Simulation summary

Crystal & Space group & System & Theory & Remark & Mean atomic volume [Å^3/atom] & experiment \\
\hline
WNi2Al intermetallic & Fm-3m & at 16 GPa & EAM (force field) & - & 12.6 & - \\
lithium tantalum selenide (LiTaSe3) & R-3c & - & PET-OMAD-S (machine-learned potential) & - & 21.9 & - \\
Hg3S2Se & C2 & -1% biaxial strain in the (001) plane & PET-OMAD-S+D3(BJ) (machine-learned potential) & - & 22.0 & - \\
hafnium niobium titanium carbide (Hf2NbTi2C5) & R3m & +1.5% biaxial strain in the (0001) plane & DFT-r2SCAN & - & 11.6 & - \\
SnGeO2 & Cmc2_1 & at 1 GPa & rev-vdW-DF2 & - & 15.9 & - \\
barium calcium titanium oxide (BaCaTi2O6) & Fm-3m & - & DFT-PBE & - & 12.5 & - \\
hafnium molybdenum niobium nitride (HfMoNbN3) & Imm2 & at 16 GPa & DFT-PBEsol & - & 10.2 & - \\
yttrium bismuth aluminum oxide (YBiAl2O6) & R32 & - & DFT-r2SCAN & - & 10.4 & - \\
TaTiGeSi3 & C2 & -3.6% biaxial strain in the (100) plane & DFT-PBE & - & 14.1 & - \\
Co3Al intermetallic & P-3m1 & -2% uniaxial strain along [11-20] & MACE-MPA-0 (machine-learned potential) & - & 11.6 & - \\
Pt3Zn3Sn2 & Pmm2 & -2% biaxial strain in the (010) plane & PET-MAD-S 1.6 (machine-learned potential) & - & 17.0 & - \\
ZrSi7C8 & P3m1 & - & DFT (LDA) & - & 10.9 & - \\
CsCl-type nickel monoaluminide & - & -2.4% uniaxial strain along [001] & PET-OMat-S (machine-learned potential) & - & 12.0 & unstrained NiAl (Pm-3m): volume 11.96 Å³/atom (diffraction) \\
SiSe2 & P3121 & -1% biaxial strain in the (0001) plane & DFT-PBEsol & - & 24.2 & unstrained SiSe2 (Ibam): volume 28.28 Å³/atom (diffraction) \\
La2GeSiO7 & Cm & - & WC & - & 15.2 & - \\
Fe2CoPt5 & P4/mmm & - & EAM (force field) & - & 13.4 & - \\
SiGe & Imm2 & -2.25% biaxial strain in the (100) plane & GFN1-xTB (tight binding) & - & 22.5 & - \\
PtSi & F-43m & - & DFT-r2SCAN & - & 19.6 & PtSi (Pnma): volume 14.79 Å³/atom (diffraction) \\
Co2OTe & P3m1 & +2.4% uniaxial strain along [11-20] & DFT-PBEsol & - & 14.7 & - \\
neodymium cobalt oxide (Nd2CoO4) & I4/mmm & - & rigid-ion Morse (force field) & - & 13.6 & - \\
HfGeO4 & P-4m2 & - & SevenNet-l3i5 (machine-learned potential) & - & 10.8 & HfGeO4 (I41/a): volume 10.34 Å³/atom (diffraction) \\
tantalum titanium nitride (Ta2TiN3) & P-6m2 & at 4 GPa & SevenNet-l3i5 (machine-learned potential) & - & 10.5 & - \\
KScSTe & R3m & +1.5% uniaxial strain along [11-20] & DFT-PBE & - & 28.0 & - \\
double perovskite Ca2FeOsO6 & P21/c & - & PBE+U & - & 11.7 & - \\
AgCuAl2 intermetallic & P2/m & +1.2% biaxial strain in the (001) plane & PET-OMAD-S (machine-learned potential) & - & 14.9 & - \\
molybdenum sulfide selenide & C2/m & -2% biaxial strain in the (100) plane & GFN1-xTB (tight binding) & doubtful: it relaxed to a cell whose proportions differ from the given one's by over 8% & 18.4 & - \\
MoCo2 intermetallic & Fd-3m & - & DFT-PBEsol & doubtful & 11.6 & - \\
Pt2Cu3Al3 & P-6m2 & - & DFT-PBE & - & 15.1 & - \\
PZO & Amm2 & - & DFT-PBE & - & 15.0 & volume 14.36 Å³/atom (diffraction) \\
Al4PAs3 & Pmm2 & +1.5% biaxial strain in the (001) plane & DFT-r2SCAN & - & 22.6 & - \\
MgSiSb2 & R3m & - & MACE-MPA-0 (machine-learned potential) & - & 31.8 & - \\
PbLi2NAs & P4/mmm & +1% biaxial strain in the (001) plane & MACE-MPA-0 (machine-learned potential) & - & 16.5 & - \\